Al$_8$Fe$_4$Zr (space group C2/m, no. 12), neutral Fe-on-Al antisite defect (14-fold site), 26 atoms per supercell by r2SCAN => density of states within about 0.4 eV of the Fermi level 0.464 states/eV per atom, spin polarisation near the Fermi level -28.52 %, net spin moment of the cell 16.09 μB, largest spin moment on one atom 2.902 μB
Mg$_6$SrZn$_4$ (space group P$\bar{6}$m2, no. 187) by HSE06 => density of states within about 0.4 eV of the Fermi level 0.327 states/eV per atom
MgMnPd$_6$ (space group I4mm, no. 107), neutral vacancy on the Mg sublattice, 32 atoms per supercell by PBEsol => density of states within about 0.4 eV of the Fermi level 0.918 states/eV per atom, spin polarisation near the Fermi level 8.51 %, largest spin moment on one atom 3.952 μB
As$_2$In$_3$Sb (space group P$\bar{3}$m1, no. 164) by HSE06 => density of states within about 0.4 eV of the Fermi level 0.410 states/eV per atom
HfN$_3$Zr$_2$ (space group P$\bar{6}$m2, no. 187), neutral vacancy on the Zr sublattice (site 3 of 3), 48 atoms per supercell by PBEsol => density of states within about 0.4 eV of the Fermi level 0.259 states/eV per atom
Ca$_6$Se$_8$Y (space group Fm$\bar{3}$m, no. 225), neutral interstitial H atom, 30 atoms per supercell by LDA => density of states within about 0.4 eV of the Fermi level 0.288 states/eV per atom
CaV2O4 (space group Cmcm) by r²SCAN+rVV10 => density of states within about 0.4 eV of the Fermi level 0.402 states/eV per atom, spin polarisation near the Fermi level 98.99 %, largest spin moment on one atom 1.601 μB [lab value: CaV2O4 (antiferromagnetic low-temperature phase, P21/c): ordered moment 1.06 μB (for V, neutron powder diffraction)]
Ta$_3$V$_8$Zr (space group P3m1, no. 156), neutral vacancy on the vanadium sublattice (site 3 of 4), 36 atoms per supercell by WC => density of states within about 0.4 eV of the Fermi level 1.161 states/eV per atom
Pt$_5$S$_3$Se$_6$Te (space group P3m1, no. 156) by SOGGA11 => density of states within about 0.4 eV of the Fermi level 0.277 states/eV per atom
CuAl$_2$O$_4$ (copper aluminate) (space group Fd$\bar{3}$m, no. 227), neutral Cu-on-Al antisite defect, 28 atoms per supercell by N12 (remark: doubtful: the average over energy may be far from the value at the Fermi level itself, and can even change the other way) => density of states within about 0.4 eV of the Fermi level 0.566 states/eV per atom
LaSe$_8$Zr$_4$ (space group R$\bar{3}$m, no. 166), W incorporated on the Zr sublattice (site 2 of 2), 1 out of 16 by optPBE-vdW => density of states within about 0.4 eV of the Fermi level 0.417 states/eV per atom
Nb$_6$Zn$_7$ (space group R$\bar{3}$m, no. 166), In incorporated on the Zn sublattice (6-fold site), 1 out of 28 by r2SCAN => density of states within about 0.4 eV of the Fermi level 0.579 states/eV per atom
Mg$_4$PtSn (space group R$\bar{3}$m, no. 166), In incorporated on the Mg sublattice (10-fold site), 2.08% In substitution by r²SCAN+SOC (remark: doubtful: the k-mesh, or the interpolation on it, may be too coarse) => density of states within about 0.4 eV of the Fermi level 0.370 states/eV per atom
As$_4$La$_2$MgPd$_3$ (space group P$\bar{4}$m2, no. 115), Li incorporated on the Mg sublattice, 1 out of 4 by HSE06 => density of states within about 0.4 eV of the Fermi level 0.274 states/eV per atom
CuPt$_3$ (space group C2/m, no. 12) by r2SCAN => density of states within about 0.4 eV of the Fermi level 1.023 states/eV per atom
NiCu7Zn4 (space group P-1), neutral Zn vacancy (site 2 of 2), 24-atom cell by LDA => density of states within about 0.4 eV of the Fermi level 0.355 states/eV per atom
V5Rh4Pd (space group P4/mmm), Ni substituting for Rh (site 1 of 2), 25% Ni by OFR2 => density of states within about 0.4 eV of the Fermi level 1.091 states/eV per atom
Ca2ZnGa4Al3 (space group C222), Au substituting for Ga (site 2 of 3), 1 in 12 by r2SCAN => density of states within about 0.4 eV of the Fermi level 0.209 states/eV per atom
CoMoRuTi$_3$ (space group P4mm, no. 99) by HSE06 => density of states within about 0.4 eV of the Fermi level 0.506 states/eV per atom
NiRe$_3$Si$_4$Y$_2$ (space group P$\bar{4}$m2, no. 115) by HSE06 => density of states within about 0.4 eV of the Fermi level 0.460 states/eV per atom
BiP (space group P2/m), neutral Bi vacancy, 32-atom cell by HSEsol => density of states within about 0.4 eV of the Fermi level 0.233 states/eV per atom
IrPt$_3$Si$_4$Zr$_2$ (space group P$\bar{4}$m2, no. 115), neutral Si self-interstitial, 40 atoms per supercell by r2SCAN => density of states within about 0.4 eV of the Fermi level 0.261 states/eV per atom
Pt (platinum), Nb on a lattice site, 12.5% Nb substitution by WC => density of states within about 0.4 eV of the Fermi level 0.996 states/eV per atom
BaSr3Si6 (space group Amm2) by PBEsol => density of states within about 0.4 eV of the Fermi level 0.469 states/eV per atom
MoSi$_2$Ti$_2$ (space group P4/mbm, no. 127), neutral Ti-on-Mo antisite defect, 40 atoms per supercell by OFR2 => density of states within about 0.4 eV of the Fermi level 0.488 states/eV per atom
GeSY (space group I4/mmm, no. 139), Bi incorporated on the Ge sublattice, 1 out of 10 by TM => density of states within about 0.4 eV of the Fermi level 0.340 states/eV per atom
Ca$_2$LaMg$_9$ (space group C2/m, no. 12), Zn incorporated on the Mg sublattice (site 3 of 3), 1 out of 27 by r2SCAN => density of states within about 0.4 eV of the Fermi level 0.608 states/eV per atom
Y2Pt3ZnGa4 (space group P-4m2), neutral Y vacancy, 30-atom cell by r2SCAN => density of states within about 0.4 eV of the Fermi level 0.481 states/eV per atom
Ga5AlSn (space group P4/mmm), Cd substituting for Sn, 1 in 4 by HSE06 => density of states within about 0.4 eV of the Fermi level 0.330 states/eV per atom
MoS$_8$SnW$_2$ (space group Pmm2, no. 25), Sb incorporated on the W sublattice (site 1 of 2), 1 out of 4 by LDA => density of states within about 0.4 eV of the Fermi level 0.325 states/eV per atom
C$_5$CrMo$_2$W$_2$ (space group Amm2, no. 38) by HSE06 => density of states within about 0.4 eV of the Fermi level 0.150 states/eV per atom
NiPV (space group P$\bar{6}$2m, no. 189), As incorporated on the P sublattice (3-fold site), 1 out of 9 by HSE06 (remark: doubtful: the cell isn't fully relaxed) => density of states within about 0.4 eV of the Fermi level 0.403 states/eV per atom